DFT results

With r²SCAN+rVV10, we obtain for the (241) surface of KCdAuSe2 [Cmme] a surface energy of 0.41 J/m².
With HSE06, we obtain for cubic ordered Mg0.25Zn0.75O [No. 215] a calculated band gap of 3.06 eV. Experiment gives Mg0.25Zn0.75O (alloy, wurtzite, P63mc) a band gap of 3.8 eV (film, 300 K, optical absorption).